{"compound": "mercury sulfide", "space_group": "R3m", "method": "sX-LDA", "calculated smallest direct gap [eV]": 0.228, "measured": "HgS (hexagonal, P3121): band gap = 2.0 eV (300 K)"}
{"compound": "C8H19AlCl2N2", "space_group": "P21", "method": "r2SCAN+D3(BJ)", "remark": "doubtful: the cell isn't fully relaxed", "calculated smallest direct gap [eV]": 4.598}
{"compound": "MgSnP2O8", "space_group": "C2/m", "method": "HSE06 hybrid DFT", "calculated smallest direct gap [eV]": 5.143}
{"compound": "Cl8Hg2In2Pd", "space_group": "C2/m", "method": "HSE06 hybrid DFT", "calculated smallest direct gap [eV]": 2.386}
{"compound": "InGa4P3Sb2", "space_group": "Imm2", "system": "-0.8% uniaxial strain along [001]", "method": "r2SCAN meta-GGA", "calculated smallest direct gap [eV]": 0.343}
{"compound": "gurimite (barium orthovanadate)", "system": "uniaxially strained by +1% along [1-100], zero transverse strain", "method": "HSE06 hybrid DFT", "calculated smallest direct gap [eV]": 5.493, "median energy of the optical transitions [eV]": 9.342, "measured": "unstrained Ba3V2O8 (R-3m): band gap = 3.8 eV (powder, diffuse reflectance)"}
{"compound": "strontium pyroniobate", "space_group": "Cmc21", "method": "DFT (PBEsol)", "calculated smallest direct gap [eV]": 2.762, "measured": "band gap = 3.9 eV (layered perovskite)"}
{"compound": "bismuth niobate", "space_group": "I41/a", "method": "r2SCAN meta-GGA", "calculated smallest direct gap [eV]": 3.460, "measured": "BiNbO4 (P-1): band gap = 3.36 eV (powder, diffuse reflectance)"}
{"compound": "xenon", "space_group": "Im-3m", "method": "GW (G0W0@LDA)", "calculated smallest direct gap [eV]": 9.436, "measured": "Xe (fcc, Fm-3m): band gap = 9.3 eV"}
{"compound": "CsTlF2", "space_group": "Amm2", "system": "on the lattice of RbTlF2", "method": "DFT (PBEsol)", "calculated smallest direct gap [eV]": 2.818}
{"compound": "AsHNaSc", "space_group": "P63mc", "system": "keeping the NaAlAsH lattice", "method": "DD-RSH-CAM", "calculated smallest direct gap [eV]": 2.779}
{"compound": "C4H4N8O2", "space_group": "P21/c", "system": "ε_[001] = +2.4%, uniaxial", "method": "DFT-LDA", "calculated smallest direct gap [eV]": 2.330}
{"compound": "K8Li3NaSb4", "space_group": "Imm2", "method": "GW (G0W0@r2SCAN)", "calculated smallest direct gap [eV]": 1.383}
{"compound": "AlMg2NbO6", "space_group": "Fm-3m", "method": "r2SCANh", "calculated smallest direct gap [eV]": 3.235}
{"compound": "BaO6PbSn2", "space_group": "Pmm2", "system": "under biaxial strain of -4.5% in the (010) plane, other dimensions fixed", "method": "HSE06@PBE", "calculated smallest direct gap [eV]": 4.708}
{"compound": "CaCs2S4Zn2", "space_group": "C2/m", "system": "ε_[010] = +1%, uniaxial", "method": "DFT (PBEsol)", "calculated smallest direct gap [eV]": 2.546}